DFT results

DFT-PBEsol gives Cu9InSn2 (P2) a ΔH$_{f}$ of 0.04 eV atom⁻¹. DFT-r2SCAN gives rock-salt GeSe a VRH shear modulus G of 48.77 GPa, a Young's modulus (Voigt–Reuss–Hill average) of 116.1 GPa, a single-crystal elastic constant C11 of 173.7 GPa, a single-crystal elastic constant C12 of 6.80 GPa, a single-crystal elastic constant C44 of 33.52 GPa and a Poisson's ratio (Voigt–Reuss–Hill average) of 0.190. DFT-PBE predicts that Pt$_{5}$Ni$_{3}$ (Cmm2, #35) ((100)-plane biaxial strain: +1%) has a density of electronic states g(E) within roughly 0.2 eV on either side of the Fermi level of 1.604 states/eV per atom, a DOS spin polarization near E$_{F}$ of -51.92 %, a highest spin moment of any atom of 0.877 Bohr magnetons, an elastic strain energy of 3.207 meV/atom and an average of the two in-plane principal stresses (tension taken as positive) of 3.614 GPa. r2SCAN+D3(BJ) predicts that zinc-blende AlP (under 6 GPa) has an ε$_{∞}$ (isotropic average) of 7.326, a directionally averaged long-wavelength refractive index of 2.707 and a double refraction (n$_{e}$ − n$_{o}$) of 0.000. When AlP (F-43m) at ambient pressure is measured, the electronic permittivity is 7.54. When AlP (zincblende, F-43m) at ambient pressure is measured, the refractive index is 3 (300 K).